HfZr5N6 (C2/m), C substituting for N (next to 6 Zr), 16.7% C by DFT-LDA -> density of electronic states g(E) within roughly 0.4 eV on either side of the Fermi level 0.302 states/eV per atom
lanthanum scandium aluminum oxide (La2ScAlO6) (R-3), (11-20) surface, d_slab = 5.6 Å by r2SCAN meta-GGA -> calculated energy band gap 4.3 eV
ordered Ge0.125Si0.875 (P-43m), neutral native Ge interstitial, supercell of 32 atoms by DFT (PBE) -> displacement d_max of the most displaced host atom 0.145 angstrom
hexagonal La2O3 (P-3m1), under -1% of biaxial strain in the (0001) plane by PBE+D3(BJ) -> calculated widest band gap in the vicinity of the Fermi level 3.917 eV, calculated energy gap between occupied and unoccupied states 3.917 eV; vs experimental value: unstrained La2O3 (P-3m1): band gap 5.4 eV (single crystal, optical absorption edge)
strontium titanium tin oxide (Sr2TiSnO6) (I4/m), (100) surface, d_slab = 8.5 Å by PBE0 -> valence band maximum below the vacuum level 7.5 eV
hafnium zirconium nitride (HfZrN) (Cmmm) by r2SCAN meta-GGA -> density of electronic states g(E) within roughly 0.4 eV on either side of the Fermi level 0.421 states/eV per atom
ordered Mg0.5Hg0.5S (R3m), (11-20) surface, d_slab = 4.1 Å by PET-MAD-S 1.6 (machine-learned potential) -> E_surf 0.3 J m-2
lead germanide (PbGe) (F-43m), neutral Pb vacancy, supercell of 32 atoms by DFT (PBE) -> density of electronic states g(E) within roughly 0.4 eV on either side of the Fermi level 0.323 states/eV per atom